hexagonal TiAl5 in P-62m, No. 189 | EAM (force field) | average volume per atom 16.9 Å^3/atom
orthorhombic CoB (cobalt monoboride) in Pnma, No. 62 | MACE-MPA-0 (machine-learned potential) | average volume per atom 7.8 Å^3/atom [experiment: volume 7.86 Å³/atom (diffraction)]
rhombohedral ordered In0.5Al0.5P0.5Sb0.5 in R3m, No. 160 | DFT (LDA) | average volume per atom 26.5 Å^3/atom
monoclinic Si2GeO6 in C2, No. 5 | DFT-PBE | average volume per atom 13.6 Å^3/atom
osbornite (titanium nitride) | DFT-PBEsol | average volume per atom 9.3 Å^3/atom [experiment: volume 9.51 Å³/atom (diffraction)]
tetragonal Y2Pd2Pb in P4/mbm, No. 127 | PET-OMAD-S (machine-learned potential) | average volume per atom 21.8 Å^3/atom [experiment: volume 21.95 Å³/atom (diffraction)]
monoclinic CaY2Te4 in P2/m, No. 10 | PET-OMat-S (machine-learned potential) | average volume per atom 35.0 Å^3/atom
hexagonal TiGeO4 in P6_3mc, No. 186 | WC | average volume per atom 23.0 Å^3/atom